DFT results

According to BEEF-vdW, ZrV2S (space group Cmcm) has a volume per atom of 15 A^3/atom.

At the Stillinger-Weber (force field) level, orthorhombic ordered ZnSe₀.₂₅S₀.₂₅Te₀.₅ (space group Aem2) shows a volume per atom of 25 A^3/atom.

According to PBEsol, tetragonal Cu-Mo compound CuMo₈ (space group I4/mmm) has a volume per atom of 15 A^3/atom.

At the r2SCAN level, VMoO5 (space group P4/n) shows a volume per atom of 13 A^3/atom. As measured, it has a volume of 13.30 Å³/atom (diffraction).

At the MACE-MPA-0+D3(BJ) (machine-learned potential) level, hexagonal tin dioxide (space group P6₃/mmc) shows a volume per atom of 30 A^3/atom. As measured, SnO2 (P42/mnm) has a volume of 11.92 Å³/atom (diffraction).

According to CHGNet 0.3.0 (machine-learned potential), tetragonal TiGeSe (space group P4/nmm) (+0.5% strain applied along the [100] axis) has a volume per atom of 17 A^3/atom.

According to EAM (force field), Co4Pt5Ni (space group P4/mmm) (at 1.5 GPa) has a volume per atom of 13 A^3/atom.

At the vdW-DF2 level, rhombohedral SiCl₃ (space group R-3) shows a volume per atom of 29 A^3/atom.